r²SCAN predicts that Li4Ag3AuS4 (C2/m) has a static dielectric constant κ of 8.4. PBEsol predicts that monoclinic ZrO2 (P21/c, no. 14) (remark: without LO-TO splitting) has a highest phonon wavenumber at q = 0 (without LO–TO splitting) of 736 1/cm. Measurements on it find a highest zone-centre phonon of 753 cm⁻¹ (monoclinic, powder, Raman spectroscopy). LAK predicts that CsLiO2Cl (Cm, no. 8) has a near-Fermi-level density of states (DOS, window half-width ≈ 0.2 eV) of 0.850 states/eV per atom. r²SCAN predicts that Rb4AuBr3 (Cmmm, no. 65) (at the lattice parameters of Cs4AuBr3) (remark: without LO-TO splitting) has a highest phonon wavenumber at q = 0 (without LO–TO splitting) of 76 1/cm. r²SCAN gives CaCu2Al3 (P6/mmm, no. 191) a near-Fermi-level density of states (DOS, window half-width ≈ 0.2 eV) of 0.253 states/eV per atom, an unscreened plasma energy averaged over polarisation directions of 5.541 eV, a free-carrier plasma energy in the ab plane of 5.531 eV, a c-axis unscreened plasma energy of 5.562 eV, a ρ_0λ averaged over transport directions of 14.66 10⁻¹⁶ Ω m² and a basal-plane ρλ of 14.50 10⁻¹⁶ Ω m². vdW-DF3-opt2 gives SrMg2F6 (P-31m, no. 162) (remark: without LO-TO splitting) a highest phonon wavenumber at q = 0 (without LO–TO splitting) of 459 1/cm. PBE0 predicts that Ca3GeF2 (Cmcm, no. 63) has a theoretical bandgap energy of 2.07 eV. PET-OMat-S (machine-learned potential) gives Sc4Zr2Cr2ON (I4/mmm) (remark: without LO-TO splitting) a highest phonon wavenumber at q = 0 (without LO–TO splitting) of 474 1/cm. rev-vdW-DF2 predicts that Zr4FePd (P4/mmm) (remark: doubtful: it includes the strain energy of another functional's geometry) has an enthalpy of formation of -0.30 eV/atom. r²SCAN gives Sr2Mg3CdIn2Sn2 (C2) a polycrystalline longitudinal sound velocity of 4.066 km/s, a polycrystalline shear wave velocity of 2.437 km/s and an elastic Debye temperature θ_D of 265.1 K. PBEsol gives Ba2CaCl6 (P-62m) an electron effective mass m* of 0.57 m_e. PET-OMat-S+D3(BJ) (machine-learned potential) gives Li2HfCl6 (R-3, no. 148) (remark: without LO-TO splitting) a highest phonon wavenumber at q = 0 (without LO–TO splitting) of 330 1/cm.